Formula  Space group  System  Functional  Result  measured
MoV4N5  R-3m  at 8 GPa  DFT-PBEsol  lattice parameter along the a axis 2.863 Å; unit cell dimension c 36.18 Å; calculated density 7.170 g cm⁻³; mean NN distance 2.027 Å  -
Ge2SiC  P-6m2, #187  -  rVV10  lattice parameter along the a axis 3.734 Å; unit cell dimension c 7.504 Å; calculated density 3.397 g cm⁻³; mean NN distance 2.156 Å; minimum first-shell distance around Si 2.156 Å; distance from silicon to the furthest atom in its first coordination sphere 2.156 Å  -
IrCuAl2  Cmme, #67  ε_biax = +2.4% in the (010) plane  DFT-PBEsol  lattice parameter along the a axis 5.188 Å; lattice parameter b 7.931 Å; unit cell dimension c 5.326 Å; calculated density 9.389 g cm⁻³; mean NN distance 2.552 Å; minimum first-shell distance around Ir 2.562 Å  IrCuAl2 (Cmme): a = 5.065 Å (X-ray powder diffraction, on the paper's own axes)
GST124 (GeSb2Te4)  I-4m2, #119  at p = 0.5 GPa  DFT (r2SCAN)  lattice parameter along the a axis 6.059 Å; unit cell dimension c 11.99 Å; calculated density 6.237 g cm⁻³; mean NN distance 2.996 Å; minimum first-shell distance around Te 2.950 Å; distance from tellurium to the furthest atom in its first coordination sphere 3.044 Å  GeSb2Te4 (stable, layered, R-3m) at ambient pressure: density 6.467 g/cm³ (calculated from lattice parameters)
In3GaSe3S  P3m1  +1.2% biaxial strain in the (0001) plane  PBE+D3(BJ)  lattice parameter along the a axis 3.975 Å; unit cell dimension c 16.20 Å; calculated density 5.117 g cm⁻³; mean NN distance 2.597 Å; minimum first-shell distance around S 2.556 Å; distance from sulfur to the furthest atom in its first coordination sphere 2.556 Å  -
NiCdGa4Bi4  C222  at 4.5 GPa  DFT-PBEsol  lattice parameter along the a axis 6.359 Å; lattice parameter b 11.38 Å; unit cell dimension c 6.170 Å; calculated density 9.568 g cm⁻³; mean NN distance 2.665 Å  -
PtFeNi6  Fm-3m  -  DFT-PBEsol  lattice parameter along the a axis 7.100 Å; calculated density 11.19 g cm⁻³; mean NN distance 2.510 Å; minimum first-shell distance around Ni 2.510 Å; distance from nickel to the furthest atom in its first coordination sphere 2.510 Å  -
MgCd2ZnO4  Cm, #8  -  DFT-PBEsol  lattice parameter along the a axis 12.69 Å; lattice parameter b 3.394 Å; unit cell dimension c 5.849 Å; calculated density 5.622 g cm⁻³; mean NN distance 2.021 Å; β angle of the conventional unit cell 117.4 degrees  -
Ti3W3C5  Cm, #8  ε_biax = +2.4% in the (001) plane  DFT-PBEsol  lattice parameter along the a axis 5.382 Å; lattice parameter b 9.307 Å; unit cell dimension c 5.229 Å; calculated density 10.20 g cm⁻³; mean NN distance 2.071 Å; minimum first-shell distance around C 2.024 Å  -
V2TaMoS8  P-6m2, #187  ε_biax = +1.5% in the (0001) plane  PBE+D3(BJ)  lattice parameter along the a axis 3.238 Å; unit cell dimension c 23.52 Å; calculated density 4.940 g cm⁻³; mean NN distance 2.405 Å; minimum first-shell distance around S 2.373 Å; distance from sulfur to the furthest atom in its first coordination sphere 2.455 Å  -
In6P5Sb  Cm  -  DFT-PBEsol  lattice parameter along the a axis 18.44 Å; lattice parameter b 4.225 Å; unit cell dimension c 8.480 Å; calculated density 4.988 g cm⁻³; mean NN distance 2.565 Å; β angle of the conventional unit cell 103.3 degrees  -
InGaAsSb  P3m1  -  DFT-PBE  lattice parameter along the a axis 4.371 Å; unit cell dimension c 7.264 Å; calculated density 5.267 g cm⁻³; mean NN distance 2.656 Å  -
ScInN2  C2/m  +0.5% biaxial strain in the (001) plane  DFT-PBEsol  lattice parameter along the a axis 10.76 Å; lattice parameter b 3.252 Å; unit cell dimension c 5.555 Å; calculated density 6.506 g cm⁻³; mean NN distance 2.258 Å; minimum first-shell distance around Sc 2.238 Å  -
LaRh3Co3Sn4  P-6m2, #187  -  DFT-PBE  lattice parameter along the a axis 7.557 Å; unit cell dimension c 4.003 Å  -
Pb7Bi4Se13  C2/m  -0.5% uniaxial strain along [100]  DFT-PBEsol  lattice parameter along the a axis 13.93 Å; lattice parameter b 4.213 Å; unit cell dimension c 23.48 Å; calculated density 8.039 g cm⁻³; mean NN distance 2.889 Å; minimum first-shell distance around Se 2.773 Å  Pb7Bi4Se13 (C2/m): a = 13.991, b = 4.262, c = 23.432 Å (300 K, on the paper's own axes); unstrained Pb7Bi4Se13 (monoclinic, C2/m): density 8.06 g/cm³ (single crystal, 100 K, X-ray density)
Pb2ZrSnO6  P4/mmm, #123  at p = 2.5 GPa  DFT-PBE  lattice parameter along the a axis 4.149 Å; unit cell dimension c 8.215 Å; calculated density 8.457 g cm⁻³; mean NN distance 2.225 Å; average Zr-site bond length (6 nearest neighbors) 2.076 Å  -
HfMoSi  Pnma, #62  -  DFT-PBEsol  lattice parameter along the a axis 6.902 Å; lattice parameter b 3.455 Å; unit cell dimension c 8.135 Å; calculated density 10.36 g cm⁻³; mean NN distance 2.566 Å; minimum first-shell distance around Si 2.494 Å  -
cubic aluminum arsenide  -  -  DFT-PBE  lattice parameter along the a axis 5.732 Å; calculated density 3.594 g cm⁻³; mean NN distance 2.482 Å; minimum first-shell distance around As 2.482 Å; distance from arsenic to the furthest atom in its first coordination sphere 2.482 Å  a = 5.66 Å (zincblende, 291 K), density 3.76 g/cm³ (zincblende, calculated from lattice parameter)
LuSiGeNbO8  I-4m2  at 8 GPa  DFT-PBE  lattice parameter along the a axis 6.642 Å; unit cell dimension c 6.069 Å; calculated density 6.159 g cm⁻³; mean NN distance 1.757 Å; minimum first-shell distance around Si 1.628 Å; distance from silicon to the furthest atom in its first coordination sphere 1.628 Å  -
InGa3Te4  P3m1, #156  -  PBE+D3(BJ)  lattice parameter along the a axis 4.124 Å; unit cell dimension c 16.90 Å; calculated density 5.564 g cm⁻³; mean NN distance 2.627 Å; minimum first-shell distance around Ga 2.451 Å; distance from gallium to the furthest atom in its first coordination sphere 2.698 Å  -
copper(II) chloride (CuCl2)  P21/c, #14  -  PBE+D3(BJ)  lattice parameter along the a axis 3.736 Å; lattice parameter b 5.601 Å; calculated density 3.884 g cm⁻³; mean NN distance 2.302 Å; β angle of the conventional unit cell 119.6 degrees; smallest separation between any copper atom and another atom 2.302 Å  CuCl2 (C2/m): density 3.386 g/cm³ (anhydrous)
CoV2Se4  C2/m, #12  uniaxial [100] strain of +1%  DFT (r2SCAN)  lattice parameter along the a axis 12.86 Å; lattice parameter b 3.379 Å; unit cell dimension c 6.108 Å; calculated density 6.688 g cm⁻³; mean NN distance 2.420 Å; minimum first-shell distance around Co 2.407 Å  -
BaScInSi2  Cmmm, #65  ε_biax = -1.2% in the (001) plane  DFT-PBE  lattice parameter along the a axis 10.85 Å; lattice parameter b 11.91 Å; unit cell dimension c 3.866 Å; calculated density 4.699 g cm⁻³; mean NN distance 2.776 Å; minimum first-shell distance around Sc 2.767 Å  -
Co3Al4  Cm, #8  -  DFT-PBEsol  lattice parameter along the a axis 8.695 Å; lattice parameter b 2.700 Å; unit cell dimension c 7.563 Å; calculated density 5.327 g cm⁻³; mean NN distance 2.382 Å; β angle of the conventional unit cell 91.51 degrees  -
NbWSe3Te  P3m1, #156  -  r²SCAN+D3(BJ)  lattice parameter along the a axis 3.438 Å; unit cell dimension c 13.13 Å; calculated density 7.924 g cm⁻³; mean NN distance 2.597 Å; minimum first-shell distance around W 2.545 Å; distance from tungsten to the furthest atom in its first coordination sphere 2.717 Å  -
Y2ScInN4  I4/mmm, #139  ε_biax = -1% in the (110) plane  DFT-PBE  lattice parameter along the a axis 4.758 Å; unit cell dimension c 9.493 Å; calculated density 6.085 g cm⁻³; mean NN distance 2.318 Å; minimum first-shell distance around In 2.379 Å; distance from indium to the furthest atom in its first coordination sphere 2.521 Å  -
LaLuO3  P21/m  -1% biaxial strain in the (001) plane  DFT-PBEsol  lattice parameter along the a axis 5.691 Å; lattice parameter b 3.672 Å; unit cell dimension c 6.645 Å; calculated density 8.655 g cm⁻³; mean NN distance 2.223 Å; minimum first-shell distance around O 2.162 Å  -
rhombohedral bismuth ferrite  -  ε_biax = +1.2% in the (0001) plane  DFT-PBEsol  lattice parameter along the a axis 5.610 Å; unit cell dimension c 13.52 Å; calculated density 8.457 g cm⁻³; mean NN distance 2.018 Å; minimum first-shell distance around Fe 1.945 Å; distance from iron to the furthest atom in its first coordination sphere 2.123 Å  unstrained BiFeO3 (R3c): a = 5.58, c = 13.857 Å (powder X-ray diffraction); unstrained BiFeO3 (perovskite, R3c): density 8.331 g/cm³ (from unit-cell volume)
calcite-type aluminum orthoborate  -  ε_biax = -3% in the (0001) plane  DFT-PBEsol  lattice parameter along the a axis 4.343 Å; unit cell dimension c 13.98 Å; calculated density 3.744 g cm⁻³; mean NN distance 1.472 Å; minimum first-shell distance around Al 1.891 Å; distance from aluminum to the furthest atom in its first coordination sphere 1.891 Å  unstrained AlBO3 (R-3c): a = 4.464, c = 13.745 Å (diffraction)
La3Y3TaNbO14  P1, #1  -  DFT-PBEsol  lattice parameter along the a axis 6.500 Å; lattice parameter b 6.520 Å; unit cell dimension c 7.605 Å; calculated density 6.497 g cm⁻³; mean NN distance 2.098 Å; minimum first-shell distance around O 1.962 Å  -
NbTeF2  P4/mmm, #123  ε_biax = +2.4% in the (001) plane  DFT-PBEsol  lattice parameter along the a axis 4.141 Å; unit cell dimension c 5.358 Å; calculated density 4.673 g cm⁻³; mean NN distance 2.222 Å; minimum first-shell distance around Nb 2.070 Å; distance from niobium to the furthest atom in its first coordination sphere 2.070 Å  -
NaEuHfWO6  F-43m  -  DFT-PBEsol  lattice parameter along the a axis 7.985 Å; calculated density 8.262 g cm⁻³; mean NN distance 2.128 Å  -